- MnRh (space group Pm-3m): DFT-LDA (remark: without LO-TO splitting) maximum zone-center phonon frequency (no LO-TO splitting) 236 cm-1
- B2 NiAl (space group Pm-3m), -2% uniaxial strain along [110]: EAM (force field) (remark: without LO-TO splitting) maximum zone-center phonon frequency (no LO-TO splitting) 333 cm-1
- MoTiZr4N6 (space group P3m1): DFT (PBEsol) (remark: without LO-TO splitting) maximum zone-center phonon frequency (no LO-TO splitting) 549 cm-1
- Ba2GeSe4 (space group Ama2), (001) plane strained biaxially by -1.6%: r2SCAN meta-GGA (remark: without LO-TO splitting) maximum zone-center phonon frequency (no LO-TO splitting) 280 cm-1
- AlGa6AsSb6 (space group Imm2): HSE06 hybrid DFT (remark: without LO-TO splitting) maximum zone-center phonon frequency (no LO-TO splitting) 330 cm-1
- ZnCuMn3Hf (space group R3m): PET-OMat-S (machine-learned potential) (remark: without LO-TO splitting) maximum zone-center phonon frequency (no LO-TO splitting) 342 cm-1
- Cu2TlGaSe4 (space group I-42m): N12 (remark: without LO-TO splitting) maximum zone-center phonon frequency (no LO-TO splitting) 248 cm-1
- In3AuPd2 (space group P-3m1): r2SCAN meta-GGA (remark: without LO-TO splitting) maximum zone-center phonon frequency (no LO-TO splitting) 143 cm-1
- AlGaScN3 (space group P3m1): PET-MAD-S 1.6 (machine-learned potential) (remark: without LO-TO splitting) maximum zone-center phonon frequency (no LO-TO splitting) 741 cm-1
- Pt3Hf5 (space group P-4m2): PET-MAD-S 1.6 (machine-learned potential) (remark: without LO-TO splitting) maximum zone-center phonon frequency (no LO-TO splitting) 224 cm-1
- HfTiS2Se2 (space group P-3m1), at 6 GPa: rVV10 (remark: without LO-TO splitting) maximum zone-center phonon frequency (no LO-TO splitting) 343 cm-1
- Co7Al2 (space group P-3m1): EAM (force field) (remark: without LO-TO splitting) maximum zone-center phonon frequency (no LO-TO splitting) 338 cm-1
- MoIr (space group P4/mmm): optB88-vdW (remark: without LO-TO splitting) maximum zone-center phonon frequency (no LO-TO splitting) 161 cm-1
- In2Cd2Zn3S8 (space group F222), (001) plane strained biaxially by -3.6%: HSEsol (remark: without LO-TO splitting) maximum zone-center phonon frequency (no LO-TO splitting) 355 cm-1
- CuSeO3 (space group P-1), at 2 GPa: r²SCAN+D3(BJ) (remark: not the ground state; without LO-TO splitting) maximum zone-center phonon frequency (no LO-TO splitting) 814 cm-1
- YGe3 (space group Cmcm), (010) plane strained biaxially by +2.4%: r2SCAN meta-GGA (remark: without LO-TO splitting) maximum zone-center phonon frequency (no LO-TO splitting) 256 cm-1
- Ta2Si (space group I4/mcm), +2.4% strain along [100], no Poisson relaxation: r2SCAN meta-GGA (remark: without LO-TO splitting) maximum zone-center phonon frequency (no LO-TO splitting) 430 cm-1
- AgZnScY (space group P4mm): PET-MAD-S 1.6 (machine-learned potential) (remark: without LO-TO splitting) maximum zone-center phonon frequency (no LO-TO splitting) 195 cm-1
- Al2O3 (space group Cmc2_1), (001) plane strained biaxially by +1%: DFT (PBEsol) (remark: without LO-TO splitting) maximum zone-center phonon frequency (no LO-TO splitting) 1023 cm-1; vs measured: unstrained Al2O3 (corundum, R-3c): highest zone-centre phonon = 751 cm⁻¹ (ceramic, Raman backscattering)
- wurtzite MgTe (space group P63mc), -0.75% biaxial strain in the (0001) plane: HSE12s (remark: without LO-TO splitting) maximum zone-center phonon frequency (no LO-TO splitting) 270 cm-1
- GaCu5 (space group Cmmm), (001) plane strained biaxially by -1%: r2SCAN meta-GGA (remark: without LO-TO splitting) maximum zone-center phonon frequency (no LO-TO splitting) 238 cm-1
- CuAl2Ta (space group P4/mmm): DFT (PBEsol) (remark: without LO-TO splitting) maximum zone-center phonon frequency (no LO-TO splitting) 374 cm-1
- MgNb2Ni3 (space group P4/mmm): PET-OMat-S (machine-learned potential) (remark: without LO-TO splitting) maximum zone-center phonon frequency (no LO-TO splitting) 283 cm-1
- Ti2ZnN (space group P63/mmc): HSE06 hybrid DFT (remark: without LO-TO splitting) maximum zone-center phonon frequency (no LO-TO splitting) 627 cm-1